| compound | symmetry | system | functional | remark | result | experiment |
|---|---|---|---|---|---|---|
| monoclinic ordered LaTa0.5Nb0.5O4 | No. 3 | -0.5% uniaxial strain along [001] | DFT-PBEsol | - | a 5.298 angstrom; length of lattice vector b 5.676 angstrom; lattice parameter c 5.429 angstrom; volumetric mass density 6.961 g/cc; average nearest-neighbor distance 2.000 angstrom; distance from niobium to the closest atom in its first coordination shell 1.856 angstrom | - |
| hexagonal InAu2 | No. 194 | at 10 GPa | DFT-r2SCAN | - | V/N 17.8 Å³/atom | - |
| rock-salt PbTe | Fm-3m | at 1.5 GPa | DFT-PBEsol | doubtful | static ε_r 137.7 | PbTe (rock salt, Fm-3m) at ambient pressure: static permittivity = 412 (300 K) |
| trigonal ordered Mg0.25Zn0.75O | No. 156 | +2.4% biaxial strain in the (11-20) plane | optB88-vdW | - | calculated VBM–CBM gap 1.23 eV | Mg0.25Zn0.75O (alloy, P63mc): band gap = 3.83 eV (film, optical absorption) |
| tetragonal Ag2FCl | No. 123 | - | DFT-PBEsol | - | a 3.722 angstrom; lattice parameter c 5.014 angstrom; volumetric mass density 6.459 g/cc; average nearest-neighbor distance 2.507 angstrom | - |
| tetragonal TaO2F | No. 123 | -1.5% uniaxial strain along [110] | DFT-PBEsol | - | a 3.854 angstrom; lattice parameter c 4.064 angstrom; volumetric mass density 6.384 g/cc; average nearest-neighbor distance 1.953 angstrom; distance from oxygen to the closest atom in its first coordination shell 1.927 angstrom; longest O–neighbour distance in the first coordination sphere 1.927 angstrom | - |
| cubic AgMgSrN | No. 216 | - | DFT-HSE06 | doubtful: the k-points may have missed a band edge, or a crossing of bands | calculated minimum direct band gap 0.220 eV | - |
| rhombohedral ordered Mg0.5Cd0.5SnO3 | No. 146 | - | MACE-MPA-0 (machine-learned potential) | without LO-TO splitting | highest phonon wavenumber at q = 0 (without LO–TO splitting) 601 cm⁻¹ | - |
| tetragonal Ni2CN | No. 123 | - | PET-OMat-S (machine-learned potential) | - | lowest optical phonon frequency at Γ (imaginary shown as negative) -292.9 cm⁻¹ | - |
| rhombohedral CrAgSe2 | No. 160 | spins ferromagnetic | mBJ | - | calculated VBM–CBM gap 1.10 eV | CrAgSe2 (ordered layered phase, R3m): band gap = 0.5 eV (single crystal, optical conductivity from reflectivity) |
| trigonal ordered ZnS0.5Se0.5 | No. 156 | at 1 GPa | DFT-HSE06 | - | calculated minimum direct band gap 2.793 eV | - |
| 10H-SiC | P3m1 | -1% uniaxial strain along [1-100] | DFT-PBE | - | harmonic mean of the directional hole effective masses 0.684 mₑ; strain energy 1.542 meV per atom; uniaxial tensile stress (negative in compression) -4.654 GPa | unstrained SiC (α, hexagonal, P63mc): hole mass = 1 m_e |
| monoclinic AlGaBN3 | No. 8 | at 16 GPa | rev-vdW-DF2 | doubtful | harmonic mean of the directional hole effective masses 0.882 mₑ | - |
| trigonal ordered In0.5Ga0.5N | No. 156 | at 6 GPa | GW (G0W0 from LDA) | - | calculated minimum direct band gap 1.184 eV | In0.5Ga0.5N (alloy, wurtzite, P63mc): band gap = 1.75 eV (film, 295 K, optical absorption) |
| cubic ordered Mg0.75Zn0.25O | No. 221 | -0.5% uniaxial strain along [110] | DFT-PBE | - | volumetric mass density 4.319 g/cc; average nearest-neighbor distance 2.131 angstrom; distance from zinc to the closest atom in its first coordination shell 2.131 angstrom; longest Zn–neighbour distance in the first coordination sphere 2.140 angstrom; mean strain normal to the load axis 0.108 % | - |
| cubic BaTiO3 | Pm-3m | +1.12% shear strain between [001] and [110] | PBEsol0 | - | calculated minimum direct band gap 3.797 eV | unstrained BaTiO3 (Pm-3m): band gap = 3.41 eV (thermal gap from high-temperature equilibrium conductivity (above 600 C), conductivity minimum vs PO2) |